CaZn3O4 [C2/m] by DFT-LDA -> formation energy -1.99 eV/atom
SnPtS4 [P3m1, No. 156] by DFT-LDA -> formation energy -0.52 eV/atom
Ga4AlIn3Sb8 [R3m, No. 160] by DFT (PBE) -> formation energy -0.13 eV/atom
TlVO3 [R3m] by DFT-LDA (remark: doubtful: it includes the strain energy of another functional's geometry) -> formation energy -1.95 eV/atom
Ge3Sn [Cm, No. 8] by PET-OMAD-S (machine-learned potential) -> formation energy 0.04 eV/atom
ScAlTa2O8 [P2, No. 3] by DFT (r2SCAN) -> formation energy -3.35 eV/atom
C2Si3 [Imm2, No. 44] by DFT-LDA -> formation energy 0.33 eV/atom
ScIn2GaO6 [R3, No. 146] by DFT (PBEsol) -> formation energy -2.19 eV/atom
Mg3Zn3SSe5 [P3m1, No. 156] by DFT (PBE) (remark: doubtful: it includes the strain energy of another functional's geometry) -> formation energy -0.97 eV/atom
BaCaHf2O6 [P4/mmm, No. 123] by DFT-LDA (remark: doubtful: it includes the strain energy of another functional's geometry) -> formation energy -3.78 eV/atom
TiIrRu2Si4 [Pm, No. 6] by DFT-LDA (remark: doubtful: it includes the strain energy of another functional's geometry) -> formation energy -0.53 eV/atom
WTiSSe3 [P3m1, No. 156] by r2SCAN+rVV10 (remark: doubtful: it includes the strain energy of another functional's geometry) -> formation energy -0.92 eV/atom
K2In2V2O7 [P1, No. 1] by PBE+U -> formation energy -2.12 eV/atom
GaAlPSb [I-4m2] by DFT (r2SCAN) -> formation energy -0.36 eV/atom
bismuth antimonide [Pm-3m, No. 221] by DFT (PBE) -> formation energy 0.19 eV/atom
Hf5Nb [Pmm2, No. 25] by PET-OMAD-S (machine-learned potential) -> formation energy 0.07 eV/atom
In2GaAlO6 [Cm, No. 8] by PBE+D3 (remark: doubtful: it includes the strain energy of another functional's geometry) -> formation energy -1.95 eV/atom
SnCdSeTe [Pmm2, No. 25] by DFT (PBE) -> formation energy -0.29 eV/atom
Ca2PCl [P3m1] by DFT-LDA (remark: doubtful: it includes the strain energy of another functional's geometry) -> formation energy -1.76 eV/atom
SnGeS2Te2 [Pm, No. 6] by DFT-LDA -> formation energy -0.17 eV/atom
rutile tin dioxide, started as rutile by DFT (PBE) -> formation energy -1.61 eV/atom; vs observed: formation enthalpy = -138.8 kcal/mol (rutile)
In2GaBi3 [Imm2, No. 44] by PBE+D3(BJ) (remark: doubtful: it includes the strain energy of another functional's geometry) -> formation energy 0.09 eV/atom
SnGe2C [R3m, No. 160] by AM05 -> formation energy 0.49 eV/atom
SnSrTi2O6 [P4/mmm, No. 123] by DFT (PBE) -> formation energy -2.68 eV/atom
HfZrTi2Si4 [Pmmm, No. 47] by DFT (r2SCAN) -> formation energy -0.48 eV/atom
Sc3GaAl2N6 [Cm, No. 8] by DFT (r2SCAN) (remark: doubtful: it includes the strain energy of another functional's geometry) -> formation energy -1.59 eV/atom
BaPbTi2O6 [Fm-3m, No. 225] by MACE-MPA-0+D3(BJ) (machine-learned potential) -> formation energy -2.92 eV/atom
TaNb4N5 [P-6m2, No. 187] by optB88-vdW (remark: doubtful: it includes the strain energy of another functional's geometry) -> formation energy -1.54 eV/atom
Mn4Ir3RhSi4 [Pm, No. 6] by PET-OMat-S (machine-learned potential) -> formation energy -0.56 eV/atom
β-Si3N4 [P63/m], started as P63 by SCAN (remark: doubtful: it includes the strain energy of another functional's geometry) -> formation energy -1.24 eV/atom; vs observed: formation enthalpy = -828 kJ/mol (powder, 298.15 K, fluorine combustion calorimetry)
PdCuCoSn [P3m1, No. 156] by DFT (PBEsol) -> formation energy 0.17 eV/atom
orthorhombic NiGe [Pnma] by DFT (r2SCAN) (remark: doubtful: it includes the strain energy of another functional's geometry) -> formation energy -0.27 eV/atom